DFT-r2SCAN gives a (010) thin film of Ag5Cu (~8 Å slab cut parallel to {11-20} of the hexagonal parent structure, with Au occupying the outermost Ag sites) an E_vac − EF of 4.88 eV.
PET-OMat-S (machine-learned potential) predicts that CoPt5Ni6 in Immm, orthorhombic (remark: without LO-TO splitting) has a top zone-centre optical mode of 239 1/cm.
SevenNet-l3i5 (machine-learned potential) gives the point defect Fe_{Ni} (next to 3 Ge and 3 Si) in Pt4Ni4Ge5Si3 in Cm, monoclinic (1 out of 8) a substitution energy of 0.14 eV.
DFT-HSE06 predicts that Lu substituting for Y (site 2 of 2) in YInO3 in P63cm (1 in 6) has a calculated largest energy gap near the Fermi level of 3.524 eV and a calculated ε(lowest unoccupied) − ε(highest occupied) of 3.524 eV. As measured, undoped YInO3 (P63cm) has a band gap of 3.8 eV (powder, diffuse reflectance edge).
HSE12s+SOC gives Cs3RbHg4 in P1 a calculated E_gap of 0.00 eV.
r2SCAN+D4 gives the point defect V_{In}[0] (site 2 of 3) in In3Al5PAs7 in Pm, monoclinic (supercell of 32 atoms) (remark: doubtful: the moment doesn't fit the electron count, so bands are partly filled on this k-mesh) a total magnetic moment per cell of 0.889 Bohr magnetons and a largest atomic spin magnetic moment of 0.277 Bohr magnetons.
DFT-HSE06 gives Sr2VNbO6 in C2/m a DOS within ~0.4 eV of EF of 0.021 states/eV per atom, a spin polarization P close to the Fermi level of 99.70 % and a largest atomic spin magnetic moment of 1.512 Bohr magnetons.
r2SCAN+rVV10 gives a (100) slab of Na2SrCoO4 in I-4, tetragonal (8.5 Å slab) an EA of 5.02 eV.
DFT (LDA) predicts that a (100) slab of BaS3 in Aea2, orthorhombic (10.3 Å slab) has an ionization potential (IP) of 4.42 eV.
DFT-HSE06 predicts that a (100) slab of Sr2OTe in Cmcm, orthorhombic (10.6 Å slab) has a surface energy σ of 0.67 J m⁻².
SOGGA predicts that La2YIn3Se5S in P1, triclinic (remark: doubtful: it includes the strain energy of another functional's geometry) has a ΔH_mix relative to La2YIn3S6 (C2/m) and La2YIn3Se6 (C2/m) of -0.792 meV per atom.
DFT-PBEsol gives a (110) thin film of Co3Pt2Al (approximately 8 Å in thickness, {110}-oriented in the parent tetragonal frame, copper in place of the outermost aluminum) a mean nearest-neighbour distance of 2.474 Å, a vertical distance between the top and bottom atoms of 5.843 Å and a nearest-neighbour distance from a substitution site to the rest of the slab of 2.454 Å.
r2SCAN-L predicts that the point defect Ca_{Yb} in MgYbGa4 in P-6m2, hexagonal (1 out of 6) (remark: doubtful: it includes the strain energy of another functional's geometry) has a substitution energy of 0.47 eV.
r2SCAN+SOC predicts that a (110) slab of TiRhCu in I4mm, tetragonal (8.9 Å slab) (remark: doubtful: it includes the strain energy of another functional's geometry) has a surface energy σ of 1.97 J m⁻².
r2SCAN+rVV10 gives MnAsS4 in C2/m a mass density of 3.724 g/cm3, a mean nearest-neighbour distance of 2.338 Å and a mean bond length at the S site for 3-fold coordination of 2.379 Å.
DFT-PBEsol predicts that Sc substituting for Ti (site 1 of 2) in NbTi2Si3C6 in P3m1 (1 in 6) has a DOS within ~0.4 eV of EF of 0.197 states/eV per atom.